- rutile VO2 (P42/mnm): LDA DOS near E_F (about ±0.2 eV) 0.569 states/eV per atom, spin polarization near E_F 73.19 %, largest atomic spin magnetic moment 0.943 μB
- Ti3VS3Se5 (P3m1), uniaxially strained by +3% along [1-100]: rev-vdW-DF2 V/N 20.6 Å^3/atom
- BeAg2GeO4 (I-4): TASK theoretical energy gap 1.66 eV
- Lu3Zn4Si2 (P-62m): PET-OMAD-S (machine-learned potential) bulk modulus B_0 92 GPa
- HgSnGePAs (Pm): SOGGA DOS near E_F (about ±0.2 eV) 0.119 states/eV per atom
- Zr5TaSi4 (P4/m): BEEF-vdW (remark: doubtful: it includes the strain energy of another functional's geometry) formation energy -0.85 eV/atom
- Zr6CSn (R-3): PBEsol bulk modulus B_0 111 GPa
- RuCo3Al4 (P4/mmm): r2SCAN V/N 11.8 Å^3/atom
- LaRhH6 (R-3m): MACE-MPA-0 (machine-learned potential) formation energy -0.51 eV/atom
- CsLaTi2O6 (P4/mmm): r2SCAN V/N 12.6 Å^3/atom
- Ca2SnO4 (Pbam), +1% biaxial strain in the (100) plane: HSE06 lattice constant a 5.714 Å, b-axis length 9.854 Å, c 3.299 Å, calculated density 4.700 g/cm3, average distance from each atom to its closest neighbor 2.158 Å, smallest first-neighbour distance of tin 2.030 Å [lab value: Ca2SnO4 (orthorhombic Pb2PtO4-type, Pbam): a = 5.75, b = 9.699, c = 3.266 Å (powder XRD, on the paper's own axes)]
- Pt5Cu7 (Cmmm): SevenNet-l3i5 (machine-learned potential) formation energy -0.10 eV/atom
- Y5FeAg4 (P4/mmm): r2SCAN (remark: doubtful: it includes the strain energy of another functional's geometry) formation energy -0.21 eV/atom
- YbAs (Fm-3m): PBEsol mean magnitude of the group velocity on the Fermi surface 1.835 10⁵ m/s
- Cd4Hf3SnO12 (P-1), +3% strain along the [001] axis, no transverse cell relaxation: HSE06 theoretical energy gap 3.55 eV
- C18H14N2S4 (P21/c), +1% biaxial strain parallel to (100), zero out-of-plane strain: HSE06+D3(BJ) (remark: doubtful) hole eff. mass (directional harmonic avg.) 5.176 m_e
- Hf2Ta3Sb4 (Cm): r2SCAN-L DOS near E_F (about ±0.2 eV) 0.590 states/eV per atom
- C6N6O3 (P21), (001) biaxial strain, ε = +2.25%: r2SCAN+D3(BJ) lattice constant a 6.060 Å, b-axis length 7.678 Å, c 8.879 Å, calculated density 1.717 g/cm3, average distance from each atom to its closest neighbor 1.257 Å, smallest first-neighbour distance of oxygen 1.191 Å [lab value: C6N6O3 (P21): a = 6.093, b = 7.504, c = 9.297 Å (293 K, on the paper's own axes)]
- Nb4CoPtAl6 (P-3m1), (0001) biaxial strain, ε = -0.8%: MACE-MPA-0 (machine-learned potential) strain-induced change in total energy 1.926 meV/atom, mean in-plane normal stress in the tension-positive convention -2.534 GPa
- Ti2Co3Mg2 (R3m), at the lattice parameters of Ti2Co3Al2: r2SCAN total magnetic moment per atom 0.50 μ_B/atom
- MgIn2Se4 (I-4): PBEsol V/N 27.9 Å^3/atom
- L12 PdCu3 (Pm-3m), +1% uniaxial strain along [001]: PBEsol DOS near E_F (about ±0.2 eV) 0.384 states/eV per atom, mean magnitude of the group velocity on the Fermi surface 6.894 10⁵ m/s, strain-induced change in total energy 0.375 meV/atom, longitudinal stress in uniaxial tension (+) or compression (−) 1.065 GPa
- Sc2TiZnN (P4/mmm), uniaxially strained by -4.5% along [001]: r2SCAN mean lateral strain ε_lat 1.081 %
- LaLu5Ru4Ni2 (I4/mmm): PBEsol formation energy -0.35 eV/atom
- ordered Sr0.25Ba0.75Au (P3m1): HISS DOS near E_F (about ±0.2 eV) 0.466 states/eV per atom
- Cd3Hg2Zn3S8 (P3m1), uniaxially strained by -1% along [0001]: r2SCAN lattice constant a 4.031 Å, c 26.43 Å, calculated density 5.318 g/cm3, average distance from each atom to its closest neighbor 2.432 Å, smallest first-neighbour distance of zinc 2.314 Å, maximum first-shell bond length around zinc 2.424 Å
- HfGe2SSe5 (Cm): rev-vdW-DF2 formation energy -0.50 eV/atom
- Ru4AuGa5 (P4/mmm): HSE06 (remark: doubtful: it includes the strain energy of another functional's geometry) formation energy -0.42 eV/atom
- BaPd2As2 (C2/m), at 3 GPa: WC (remark: doubtful) DOS near E_F (about ±0.2 eV) 0.477 states/eV per atom
- ScMn2 (Fd-3m): r2SCAN (remark: doubtful: the run may have ended in a false, metastable or unconverged electronic or spin state) V/N 14.1 Å^3/atom
- HfAl2Ta6C6 (Immm): PBEsol V/N 12.7 Å^3/atom
- BaZnO2 (P4/nmm): PBEsol strong-absorption onset (α = 10 μm⁻¹) 3.500 eV, R at 589 nm 15.63 %, 589 nm refractive index 2.308, imaginary refractive index (589 nm) 0.000, 193 nm refractive index 2.553, imaginary refractive index (193 nm) 1.207